1. zinc-blende CuO: PET-MAD-S 1.6 (machine-learned potential) (remark: without LO-TO splitting) highest phonon wavenumber at q = 0 (without LO–TO splitting) 297 cm-1; vs measured: CuO (monoclinic tenorite, C2/c): highest zone-centre phonon 633.5 cm⁻¹ (powder, in situ Raman)
2. WMoS4, sheet, +1.5% biaxial strain in its plane: PET-OMAD-S (machine-learned potential) (remark: without LO-TO splitting) highest phonon wavenumber at q = 0 (without LO–TO splitting) 444 cm-1
3. MoTe$_{2}$, nanosheet, biaxially strained in plane by -2.4%: Stillinger-Weber (force field) (remark: without LO-TO splitting) highest phonon wavenumber at q = 0 (without LO–TO splitting) 329 cm-1
4. CsGa$_{4}$H$_{4}$Sr (space group #10): PET-OMat-S (machine-learned potential) (remark: without LO-TO splitting) highest phonon wavenumber at q = 0 (without LO–TO splitting) 1433 cm-1
5. AgAl$_{2}$Ti (space group #123), P = 1.5 GPa: EAM (force field) (remark: doubtful: it relaxed to a cell whose proportions differ from the given one's by over 8%; without LO-TO splitting) highest phonon wavenumber at q = 0 (without LO–TO splitting) 284 cm-1
6. Al$_{2}$LiNi (space group #225): WC (remark: without LO-TO splitting) highest phonon wavenumber at q = 0 (without LO–TO splitting) 484 cm-1
7. NaNbS2 (space group P63/mmc), -3.6% biaxial strain in the (10-10) plane: PET-MAD-S 1.6 (machine-learned potential) (remark: without LO-TO splitting) highest phonon wavenumber at q = 0 (without LO–TO splitting) 428 cm-1
8. HfO$_{5}$W (space group #7): PET-MAD-S 1.6 (machine-learned potential) (remark: without LO-TO splitting) highest phonon wavenumber at q = 0 (without LO–TO splitting) 978 cm-1
9. Fe$_{2}$MnPd$_{5}$Pt$_{4}$ (space group #47): SevenNet-l3i5 (machine-learned potential) (remark: without LO-TO splitting) highest phonon wavenumber at q = 0 (without LO–TO splitting) 230 cm-1
10. Zn2HfSiO6 (space group R3): MACE-MPA-0 (machine-learned potential) (remark: without LO-TO splitting) highest phonon wavenumber at q = 0 (without LO–TO splitting) 672 cm-1
11. Fe2Co5Pt3 (space group P3m1): EAM (force field) (remark: without LO-TO splitting) highest phonon wavenumber at q = 0 (without LO–TO splitting) 305 cm-1
12. zinc-blende ClCu (space group #216), +4.5% axial strain along [110] at fixed cross-section: GFN1-xTB (tight binding) (remark: without LO-TO splitting) highest phonon wavenumber at q = 0 (without LO–TO splitting) 205 cm-1; vs measured: unstrained ClCu (F-43m): highest zone-centre phonon 166 cm⁻¹ (4.2 K, inelastic neutron scattering)
13. Na2PdC2 (space group P-3m1): PBEsol (remark: without LO-TO splitting) highest phonon wavenumber at q = 0 (without LO–TO splitting) 1845 cm-1; vs measured: highest zone-centre phonon 1862 cm⁻¹ (powder, Raman)
14. O$_{6}$Pb$_{2}$RuTi (space group #123): MACE-MPA-0 (machine-learned potential) (remark: without LO-TO splitting) highest phonon wavenumber at q = 0 (without LO–TO splitting) 622 cm-1
15. CuGaSi (space group #129): PET-MAD-S 1.6 (machine-learned potential) (remark: without LO-TO splitting) highest phonon wavenumber at q = 0 (without LO–TO splitting) 317 cm-1
16. Y2SrTiO6 (space group R32): MACE-MPA-0+D3(BJ) (machine-learned potential) (remark: without LO-TO splitting) highest phonon wavenumber at q = 0 (without LO–TO splitting) 678 cm-1
17. Ga$_{2}$In$_{2}$SSe$_{3}$ (space group #156), +4.5% (0001) biaxial strain, out-of-plane dimension fixed: PBE+D3(BJ) (remark: without LO-TO splitting) highest phonon wavenumber at q = 0 (without LO–TO splitting) 258 cm-1
18. W$_{3}$Zn$_{4}$Zr$_{3}$ (space group #38): PET-OMAD-S (machine-learned potential) (remark: without LO-TO splitting) highest phonon wavenumber at q = 0 (without LO–TO splitting) 320 cm-1
19. Ge$_{2}$O$_{6}$ScTa (space group #225): PBE (remark: without LO-TO splitting) highest phonon wavenumber at q = 0 (without LO–TO splitting) 881 cm-1
20. trigonal Te (space group #152), +1.5% biaxial strain parallel to (11-20): PBE+D3(BJ) (remark: without LO-TO splitting) highest phonon wavenumber at q = 0 (without LO–TO splitting) 125 cm-1; vs measured: unstrained Te (P3221): highest zone-centre phonon 141 cm⁻¹ (Raman at room temperature)
21. HfSiS (space group P4/nmm): PBEsol (remark: without LO-TO splitting) highest phonon wavenumber at q = 0 (without LO–TO splitting) 374 cm-1
22. Al$_{3}$As$_{2}$Sb (space group #156), +0.5% biaxial strain parallel to (10-10): r2SCAN (remark: without LO-TO splitting) highest phonon wavenumber at q = 0 (without LO–TO splitting) 370 cm-1
23. hcp Cu, -1.6% biaxial strain parallel to (0001): GFN1-xTB (tight binding) (remark: without LO-TO splitting) highest phonon wavenumber at q = 0 (without LO–TO splitting) 144 cm-1
24. HgMgO$_{4}$Zn$_{2}$ (space group #6): MACE-MPA-0 (machine-learned potential) (remark: without LO-TO splitting) highest phonon wavenumber at q = 0 (without LO–TO splitting) 506 cm-1